Simulation summary

| Compound | Symmetry | Case | measured | Functional | Remark | Calculated E_g [eV] |
|---|---|---|---|---|---|---|
| GeSiSn2 | #160 | under biaxial strain of -3% in the (0001) plane | - | r2SCANh | doubtful | 0.57 |
| CdSe2Zn | #156 | periodic 2/2 multilayer | CdSe2Zn (alloy, F-43m): band gap 2.1 eV (experimental value quoted from Adachi's 2009 compilation) | DD-RSH-CAM | - | 2.20 |
| Ba3O9Sc4 | #148 | - | - | PBEsol | - | 3.63 |
| CaCu2Se4Si | #121 | - | - | r2SCANh | - | 2.27 |